Computed values

When TaSiGe2 (space group R-3m) is calculated with GGA-PBE (remark: doubtful: it includes the strain energy of another functional's geometry), the formation enthalpy is 0.29 eV atom⁻¹.

When AlB2-type ScB2 is calculated with GGA-PBE, the mean atomic volume is 10.0 Å3/atom. Measurements on it find a volume of 10.08 Å³/atom (diffraction).

We ran GGA-PBEsol on tetragonal ScAg4 (space group #87) and found that its lattice parameter along the a axis is 6.524 Å, its length of lattice vector c is 4.035 Å, its density is 9.212 g/cm^3 and its mean nearest-neighbor separation is 2.881 Å. As measured, it has a = 6.574, c = 4.069 Å (MoNi4 type (D1a), powder).

We ran GGA-PBEsol on hexagonal LaI (space group #194) and found that its resistivity ρ at 300 K is 26.1 μΩ cm.

When orthorhombic KSn (space group #63) is calculated with DFT-LDA, the mean atomic volume is 37.7 Å3/atom. As measured, KSn (I41/acd) has a volume of 37.84 Å³/atom (diffraction).

We ran GGA-PBEsol on rhombohedral LiN3 (space group #166) (remark: without LO-TO splitting) and found that its maximum zone-center phonon frequency (no LO-TO splitting) is 2277 cm-1. Measurements on LiN3 (C2/m) find a highest zone-centre phonon of 2092 cm⁻¹ (infrared-active asymmetric azide stretch).

We ran GGA-PBEsol on cubic Al3Pt (space group #223) and found that its density is 7.609 g/cm^3, its mean nearest-neighbor separation is 2.542 Å, its lattice parameter along the a axis is 4.939 Å and its mean distance d_avg of the 14 nearest atoms from the Al site is 2.870 Å.

When Ti3CdN (space group Pm-3m) is calculated with GGA-PBE, the DOS within ~0.2 eV of E_F is 0.817 states/eV per atom.